Computed values

Within HSE06, α-tin monosulfide (+1.5% biaxial strain in the (001) plane) is found to have a V/N of 25.6 A^3/atom. Experimentally, unstrained SnS (Pnma) has a volume of 24.31 Å³/atom (diffraction). Within optB88-vdW, orthorhombic iridium monoboride [Pnma, orthorhombic] (remark: doubtful) is found to have a V/N of 11.7 A^3/atom. monoclinic BaSrH₃Br [C2/m, monoclinic] was studied in r2SCAN, where its V/N equals 19.9 A^3/atom. Within HSE06+D3, monoclinic TeBr₃ [Cm, monoclinic] (at 1 GPa) is found to have a V/N of 32.9 A^3/atom. trigonal BaPb₂Te₃ [P3̄m1, trigonal] was studied in rVV10+SOC, where its V/N equals 38.5 A^3/atom. Within PBEsol, ScZrGa4 [F-43m] is found to have a V/N of 16.8 A^3/atom. Within PBEsol, trigonal barium metatantalate [P3̄1m, trigonal] (-0.8% biaxial strain in the (0001) plane) is found to have a V/N of 15.3 A^3/atom. Within HSE06, Cu2InAlS3Se [P1] is found to have a V/N of 20.8 A^3/atom.